Computed values

formula  space group  system  measured  method  calculated cell absorber E_g [eV]
Zn2SrN2  #164  light: sun, lifetime: 1, gap: HSE06, bands: semilocal  band gap 1.6 eV (powder)  HSE06, with r²SCAN's spin-orbit correction  1.65